crystal & symmetry & case & experiment & method & remark & result \\
\hline
MgScSi6 & P4/mmm & on the lattice of MgScGa6 & - & PET-OMat-S (machine-learned potential) & - & elastic constant C44 5.78 GPa; Poisson's ratio (Voigt–Reuss–Hill average) 0.430; longitudinal sound speed in the polycrystalline material 4.427 km s⁻¹; transverse elastic wave velocity in the polycrystal 1.550 km s⁻¹; elastic Debye temperature θD 199.4 K \\
LaCe2SnO & P4/mmm & - & - & r2SCAN & doubtful & elastic constant C44 31.58 GPa; Poisson's ratio (Voigt–Reuss–Hill average) 0.285; longitudinal sound speed in the polycrystalline material 3.945 km s⁻¹; transverse elastic wave velocity in the polycrystal 2.164 km s⁻¹; elastic Debye temperature θD 246.2 K \\
BeMg4Te5 & I-4 & - & - & PET-MAD-S 1.6 (machine-learned potential) & - & elastic constant C44 21.87 GPa; Poisson's ratio (Voigt–Reuss–Hill average) 0.317; longitudinal sound speed in the polycrystalline material 3.884 km s⁻¹; transverse elastic wave velocity in the polycrystal 2.012 km s⁻¹; elastic Debye temperature θD 212.9 K \\
HfZr2Pt4As4 & I-42m & - & - & PET-OMAD-S (machine-learned potential) & - & elastic constant C44 45.50 GPa; Poisson's ratio (Voigt–Reuss–Hill average) 0.367; longitudinal sound speed in the polycrystalline material 3.826 km s⁻¹; transverse elastic wave velocity in the polycrystal 1.752 km s⁻¹; elastic Debye temperature θD 215.0 K \\
Ti4MnAu3 & P4/mmm & - & - & MACE-MPA-0 (machine-learned potential) & - & elastic constant C44 47.26 GPa; Poisson's ratio (Voigt–Reuss–Hill average) 0.386; longitudinal sound speed in the polycrystalline material 3.958 km s⁻¹; transverse elastic wave velocity in the polycrystal 1.703 km s⁻¹; elastic Debye temperature θD 226.4 K \\
Cd5BeS5Te & P3m1 & - & - & MACE-MPA-0 (machine-learned potential) & - & elastic constant C44 12.12 GPa; Poisson's ratio (Voigt–Reuss–Hill average) 0.396 \\
Sc2CuAl3 & P3m1 & on the lattice of Sc2CuGa3 & - & PET-OMAD-S (machine-learned potential) & - & elastic constant C44 79.42 GPa; Poisson's ratio (Voigt–Reuss–Hill average) 0.233; longitudinal sound speed in the polycrystalline material 6.909 km s⁻¹; transverse elastic wave velocity in the polycrystal 4.078 km s⁻¹; elastic Debye temperature θD 526.0 K \\
CsCaSbCl6 & P312 & - & - & MACE-MPA-0 (machine-learned potential) & - & elastic constant C44 3.55 GPa; Poisson's ratio (Voigt–Reuss–Hill average) 0.289; longitudinal sound speed in the polycrystalline material 2.500 km s⁻¹; transverse elastic wave velocity in the polycrystal 1.362 km s⁻¹; elastic Debye temperature θD 132.8 K \\
TaPt6Pb & P4/mmm & - & - & PET-MAD-S 1.6 (machine-learned potential) & - & elastic constant C44 52.25 GPa; Poisson's ratio (Voigt–Reuss–Hill average) 0.343; longitudinal sound speed in the polycrystalline material 3.648 km s⁻¹; transverse elastic wave velocity in the polycrystal 1.785 km s⁻¹; elastic Debye temperature θD 234.2 K \\
SrPtBr6 & R-3 & - & - & PET-OMat-S (machine-learned potential) & - & elastic constant C44 10.31 GPa; Poisson's ratio (Voigt–Reuss–Hill average) 0.312; longitudinal sound speed in the polycrystalline material 2.388 km s⁻¹; transverse elastic wave velocity in the polycrystal 1.248 km s⁻¹; elastic Debye temperature θD 130.7 K \\
ScFeC2 & P4/nmm & - & - & PET-OMat-S (machine-learned potential) & - & elastic constant C44 54.64 GPa; Poisson's ratio (Voigt–Reuss–Hill average) 0.294; longitudinal sound speed in the polycrystalline material 7.863 km s⁻¹; transverse elastic wave velocity in the polycrystal 4.245 km s⁻¹; elastic Debye temperature θD 650.6 K \\
CaAuZn2Ge & I4mm & - & - & PET-OMat-S (machine-learned potential) & - & elastic constant C44 26.16 GPa; Poisson's ratio (Voigt–Reuss–Hill average) 0.349; longitudinal sound speed in the polycrystalline material 3.625 km s⁻¹; transverse elastic wave velocity in the polycrystal 1.746 km s⁻¹; elastic Debye temperature θD 215.6 K \\
RbCrTeO6 & P312 & - & - & PBEsol & - & elastic constant C44 12.75 GPa; maximum spin magnetic moment on a single atom 0.983 μ_B; magnetocrystalline anisotropy energy (positive for an easy axis) -0.012 meV per atom; Ku -0.124 MJ/m³; orbital magnetic moment of the most magnetic element -0.004 μ_B; Poisson's ratio (Voigt–Reuss–Hill average) 0.314 \\
Ag3TlGa2S6 & I-4 & on the lattice of Ag3TlGa2Se6 & - & PET-OMAD-S (machine-learned potential) & - & elastic constant C44 27.07 GPa; Poisson's ratio (Voigt–Reuss–Hill average) 0.233; longitudinal sound speed in the polycrystalline material 3.464 km s⁻¹; transverse elastic wave velocity in the polycrystal 2.044 km s⁻¹; elastic Debye temperature θD 228.7 K \\
BaMnO3 & P-3m1 & - & BaMnO3 (15R hexagonal perovskite, R-3m): Debye temperature = 358 K (ceramic, calorimetric, relaxation calorimetry) & SevenNet-0 (machine-learned potential) & not the ground state & elastic constant C44 25.46 GPa; Poisson's ratio (Voigt–Reuss–Hill average) 0.377; longitudinal sound speed in the polycrystalline material 4.865 km s⁻¹; transverse elastic wave velocity in the polycrystal 2.163 km s⁻¹; elastic Debye temperature θD 305.8 K \\
Co3Cu3C2 & R32 & - & - & PET-OMat-S (machine-learned potential) & - & elastic constant C44 70.86 GPa; Poisson's ratio (Voigt–Reuss–Hill average) 0.343; longitudinal sound speed in the polycrystalline material 5.700 km s⁻¹; transverse elastic wave velocity in the polycrystal 2.786 km s⁻¹; elastic Debye temperature θD 429.3 K \\